Boltzmann equation in the hybrid HSE06 run on orthorhombic CoSbS [Pbca, no. 61] finished: relative coherence contribution to the lattice thermal conductivity at 300 K (BTE, HSE06) = 0.56 %, ratio of largest to smallest principal lattice thermal conductivity at 300 K from the phonon Boltzmann equation at the HSE06 level = 1.32, HSE06 Boltzmann-transport lattice thermal conductivity κl along the poorest-conducting direction at 300 K = 17.67 W/m-K, HSE06-BTE average phonon linewidth normalized by frequency at 300 K = 0.32 %, HSE06 lattice thermal conductivity κ_lat at 300 K, averaged over x, y and z = 20.93 W/m-K [observed: thermal conductivity 7.86 W/(m K) (polycrystal, 98% dense, 300 K, laser flash with DSC heat capacity)]
Boltzmann equation in the hybrid HSE06 run on triclinic MoO(SO₄) [P1̄, no. 2] finished: relative coherence contribution to the lattice thermal conductivity at 300 K (BTE, HSE06) = 8.98 %, mode-averaged phonon linewidth normalized by frequency at 300 K with the HSE06 hybrid functional = 3.9 %
Boltzmann equation in the hybrid HSE06 run on rhombohedral Mg₂Al₃CrS₈ [R3̄m, no. 166] finished: relative coherence contribution to the lattice thermal conductivity at 300 K (BTE, HSE06) = 3.43 %, mode-averaged phonon linewidth normalized by frequency at 300 K with the HSE06 hybrid functional = 1.0 %
Boltzmann equation in the hybrid HSE06 run on monoclinic ZnTeO₄ [P2/c, no. 13] finished: relative coherence contribution to the lattice thermal conductivity at 300 K (BTE, HSE06) = 6.48 %, ratio of largest to smallest principal lattice thermal conductivity at 300 K from the phonon Boltzmann equation at the HSE06 level = 1.63, HSE06 Boltzmann-transport lattice thermal conductivity κl along the poorest-conducting direction at 300 K = 3.67 W/m-K, HSE06-BTE average phonon linewidth normalized by frequency at 300 K = 1.95 %, HSE06 lattice thermal conductivity κ_lat at 300 K, averaged over x, y and z = 4.5 W/m-K
Boltzmann equation in the hybrid HSE06 run on hexagonal MgS [P6₃mc, no. 186] finished: relative coherence contribution to the lattice thermal conductivity at 300 K (BTE, HSE06) = 0.66 %, ratio of largest to smallest principal lattice thermal conductivity at 300 K from the phonon Boltzmann equation at the HSE06 level = 1.17, HSE06 Boltzmann-transport lattice thermal conductivity κl along the poorest-conducting direction at 300 K = 27.81 W/m-K, HSE06-BTE average phonon linewidth normalized by frequency at 300 K = 0.65 %, HSE06 lattice thermal conductivity κ_lat at 300 K, averaged over x, y and z = 30.9 W/m-K
Boltzmann equation in the hybrid HSE06 run on orthorhombic Cu₃InO₆ [Cmmm, no. 65] finished: relative coherence contribution to the lattice thermal conductivity at 300 K (BTE, HSE06) = 3.11 %, mode-averaged phonon linewidth normalized by frequency at 300 K with the HSE06 hybrid functional = 2.0 %
Boltzmann equation in the hybrid HSE06 run on Ba3SrGa3Al3O12Te [P1] finished: relative coherence contribution to the lattice thermal conductivity at 300 K (BTE, HSE06) = 27.82 %, ratio of largest to smallest principal lattice thermal conductivity at 300 K from the phonon Boltzmann equation at the HSE06 level = 1.17, HSE06 Boltzmann-transport lattice thermal conductivity κl along the poorest-conducting direction at 300 K = 1.17 W/m-K, mode-averaged phonon linewidth normalized by frequency at 300 K with the HSE06 hybrid functional = 3.8 %, direction-averaged lattice thermal conductivity κ_lat at 300 K from the HSE06 phonon BTE = 1.26 W/m-K
Boltzmann equation in the hybrid HSE06 run on Hf7TiO16 [P1] finished: relative coherence contribution to the lattice thermal conductivity at 300 K (BTE, HSE06) = 18.30 %, ratio of largest to smallest principal lattice thermal conductivity at 300 K from the phonon Boltzmann equation at the HSE06 level = 1.36, smallest eigenvalue of the HSE06 κl tensor at 300 K = 3.00 W/m-K, HSE06-BTE average phonon linewidth normalized by frequency at 300 K = 2.47 %, direction-averaged lattice thermal conductivity κ_lat at 300 K from the HSE06 phonon BTE = 3.51 W/m-K
Boltzmann equation in the hybrid HSE06 run on rhombohedral ordered Mg₀.₈Hg₀.₂S [R3m, no. 160] finished: relative coherence contribution to the lattice thermal conductivity at 300 K (BTE, HSE06) = 2.22 %, ratio of largest to smallest principal lattice thermal conductivity at 300 K from the phonon Boltzmann equation at the HSE06 level = 7.18, HSE06 Boltzmann-transport lattice thermal conductivity κl along the poorest-conducting direction at 300 K = 1.49 W/m-K, HSE06-BTE average phonon linewidth normalized by frequency at 300 K = 1.73 %, HSE06 lattice thermal conductivity κ_lat at 300 K, averaged over x, y and z = 7.6 W/m-K
Boltzmann equation in the hybrid HSE06 run on tetragonal FeAl₃ [P4₂/mnm, no. 136] finished: relative coherence contribution to the lattice thermal conductivity at 300 K (BTE, HSE06) = 3.73 %, ratio of largest to smallest principal lattice thermal conductivity at 300 K from the phonon Boltzmann equation at the HSE06 level = 1.23, HSE06 Boltzmann-transport lattice thermal conductivity κl along the poorest-conducting direction at 300 K = 8.96 W/m-K, HSE06-BTE average phonon linewidth normalized by frequency at 300 K = 0.98 %, direction-averaged lattice thermal conductivity κ_lat at 300 K from the HSE06 phonon BTE = 10.36 W/m-K, average lattice thermal conductivity at 300 K for a grain size of 50 nm (HSE06) = 5.4 W/m-K [observed: FeAl3 (C2/m): thermal conductivity 7.95 W/(m K) (thin reaction layer between steel and cast Al)]
Boltzmann equation in the hybrid HSE06 run on monoclinic NiSiO₃ [C2/c, no. 15] finished: relative coherence contribution to the lattice thermal conductivity at 300 K (BTE, HSE06) = 10.33 %, HSE06-BTE average phonon linewidth normalized by frequency at 300 K = 1.97 %
Boltzmann equation in the hybrid HSE06 run on orthorhombic MgBeS₂ [Pca2₁, no. 29] finished: relative coherence contribution to the lattice thermal conductivity at 300 K (BTE, HSE06) = 2.72 %, ratio of largest to smallest principal lattice thermal conductivity at 300 K from the phonon Boltzmann equation at the HSE06 level = 1.20, smallest eigenvalue of the HSE06 κl tensor at 300 K = 15.5 W/m-K, HSE06-BTE average phonon linewidth normalized by frequency at 300 K = 0.62 %, direction-averaged lattice thermal conductivity κ_lat at 300 K from the HSE06 phonon BTE = 16.67 W/m-K
Boltzmann equation in the hybrid HSE06 run on monoclinic Lu₂Hf₂O₇ [C2/m, no. 12] finished: relative coherence contribution to the lattice thermal conductivity at 300 K (BTE, HSE06) = 5.64 %, ratio of largest to smallest principal lattice thermal conductivity at 300 K from the phonon Boltzmann equation at the HSE06 level = 1.09, HSE06 Boltzmann-transport lattice thermal conductivity κl along the poorest-conducting direction at 300 K = 5.33 W/m-K, mode-averaged phonon linewidth normalized by frequency at 300 K with the HSE06 hybrid functional = 3.1 %, HSE06 lattice thermal conductivity κ_lat at 300 K, averaged over x, y and z = 5.51 W/m-K
Boltzmann equation in the hybrid HSE06 run on triclinic CuSnF₆ [P1̄, no. 2] finished: relative coherence contribution to the lattice thermal conductivity at 300 K (BTE, HSE06) = 12.36 %, HSE06-BTE average phonon linewidth normalized by frequency at 300 K = 4.10 %
Boltzmann equation in the hybrid HSE06 run on monoclinic Cs₂BiSb [P2₁/c, no. 14] finished: relative coherence contribution to the lattice thermal conductivity at 300 K (BTE, HSE06) = 20.86 %, ratio of largest to smallest principal lattice thermal conductivity at 300 K from the phonon Boltzmann equation at the HSE06 level = 1.88, HSE06 Boltzmann-transport lattice thermal conductivity κl along the poorest-conducting direction at 300 K = 0.21 W/m-K, HSE06-BTE average phonon linewidth normalized by frequency at 300 K = 4.51 %, HSE06 lattice thermal conductivity κ_lat at 300 K, averaged over x, y and z = 0.29 W/m-K
Boltzmann equation in the hybrid HSE06 run on orthorhombic CaV₄O₁₀ [Pmm2, no. 25] finished: relative coherence contribution to the lattice thermal conductivity at 300 K (BTE, HSE06) = 9.70 %, HSE06-BTE average phonon linewidth normalized by frequency at 300 K = 2.50 %